{"formula": "HfZr₂S₂Se₄", "sg": "P3m1", "xc": "r2SCAN+D3(BJ)", "volume [Å³ per atom]": 24.4}
{"formula": "Sr2V2O7", "sg": "C2/m", "xc": "HSE06", "volume [Å³ per atom]": 16.6, "expt.": "Sr2V2O7 (P41): volume = 14.50 Å³/atom (diffraction)"}
{"formula": "ZrTiCu", "sg": "Cmmm", "xc": "optB88-vdW", "density of states within about 0.2 eV of the Fermi level [states/eV per atom]": 0.678}
{"formula": "BaSrInVO₆", "sg": "F4̄3m", "xc": "optB88-vdW", "mean electron mass [electron masses]": 2.06}
{"formula": "barium chromate(VI)", "sg": "I4₁/a", "case": "P = 5 GPa", "xc": "PBEsol", "hole mass (harmonic mean over directions) [m_e]": 2.037}
{"formula": "Ca₂SnPbAsP", "sg": "P4mm", "case": "(001) biaxial strain, ε = +3%", "xc": "HISS", "density of states within about 0.2 eV of the Fermi level [states/eV per atom]": 0.212, "energy relative to the unstrained cell [meV/atom]": 17.43, "mean in-plane stress, positive in tension [GPa]": 3.145}
{"formula": "HgCd₃Zn₄Te₈", "sg": "R3m", "case": "[0001]–[11̄00] shear strain: +2.4%", "xc": "MACE-MPA-0 (machine-learned potential)", "energy relative to the unstrained cell [meV/atom]": 0.784, "shear stress [GPa]": 0.317}
{"formula": "CdZn4S2Se3", "sg": "Imm2", "case": "-2% biaxial strain in the (100) plane", "xc": "PBEsol", "hole mass (harmonic mean over directions) [m_e]": 0.264, "energy relative to the unstrained cell [meV/atom]": 6.696, "mean in-plane stress, positive in tension [GPa]": -2.438}
{"formula": "rhombohedral holmium oxide fluoride", "xc": "DD-RSH-CAM", "largest spin moment on one atom [μB]": 3.957}
{"formula": "CrMn2I6", "sg": "C2/m", "xc": "rev-vdW-DF2", "calculated band gap [eV]": 0.00}
{"formula": "WNI", "case": "freestanding sheet", "xc": "PBEsol", "mean distance to the nearest neighbour [Å]": 2.373, "height between the outermost atoms [Å]": 5.428, "lattice constant a [Å]": 3.547, "mean distance from the W site to its 4 nearest neighbours [Å]": 2.044}
{"formula": "Pb₂SSe", "sg": "R3̄m", "xc": "LDA", "remark": "doubtful: it includes the strain energy of another functional's geometry", "energy of formation [eV per atom]": -0.54}